DFT results

Sc3SnC (space group Pm-3m)
functional: r²SCAN
volume: 18 Å3/atom

ordered YTe<sub>0.25</sub>S<sub>0.75</sub> (space group P6<sub>3</sub>/mmc)
functional: r²SCAN
bulk modulus K: 88 GPa

GaRuO<sub>4</sub> (space group P2<sub>1</sub>/c), double counting: following, kelvin: 600
functional: r2SCAN+DMFT at 600 K, paramagnetic
band gap of the paramagnetic state from DMFT: 0.0 eV
largest screened local moment along one axis from paramagnetic DMFT: 2.17 μB
largest equal-time local moment along one axis in DMFT: 2.54 μB

HfNb5C6 (space group C2/m), (131) surface
functional: r²SCAN
surface energy per unit area: 1.6 J m⁻²

gallium sesquiselenide (space group R-3m), (0001) facet
functional: r2SCAN+D4
work function: 6.1 eV

erbium dititanate (space group Fd-3m), neutral vacancy on the oxygen sublattice (V<sub>O</sub>), under oxygen-rich conditions
functional: r²SCAN
defect formation energy: 5.1 eV

Mo<sub>2</sub>GaC MAX phase, face: (0 0 1)
functional: r²SCAN
minimum surface energy among terminations of the (001) plane: 1.78 J m⁻²
work function of the most stable (001) termination: 4.61 eV

beta-magnesium molybdate
functional: r2SCAN0
volume: 13 Å3/atom
expt.: volume = 13.23 Å³/atom (293 K, diffraction)